Computed values

According to revPBE, CGeSn₂ (#160) (+1.5% (0001) biaxial strain) (remark: doubtful) has a mean Fermi velocity of 4.211 10⁵ m/s.
At the DFT-r2SCAN level, rock-salt calcium oxide (#225) shows a volume of 13.9 Å³/atom. In experiments on it, the volume is 13.92 Å³/atom (298 K, diffraction).
At the DFT-PBE level, Pd₂PtRuSi₄ (#6) shows a density of states within about 0.2 eV of the Fermi level of 0.397 states/eV per atom.
At the rVV10 level, an isolated sheet of In₂Se₂SnTe₂ (remark: doubtful) shows a work function of 5.23 eV.
At the RPBE level, ordered Ga₀.₅Al₀.₅Sb (#8) ([100], [010] shear strain component = +2.25%) (remark: doubtful) shows a mean electron mass of 0.04 m_e.
At the DFT-PBEsol level, CN₃Nb₂Ti₂ (#47) (+1% (100) biaxial strain) shows an energy relative to the unstrained cell of 3.509 meV/atom and a mean in-plane stress, positive in tension of 6.139 GPa.
According to DFT-PBEsol, Ga₃O₆Sc (#8) has a volume of 11.2 Å³/atom.
At the MACE-MPA-0 (machine-learned potential) level, Au₁₀BiSn (#5) ([100] axis strained uniaxially by +1.6%) shows an energy relative to the unstrained cell of 0.388 meV/atom and a uniaxial stress, positive in tension of 0.383 GPa.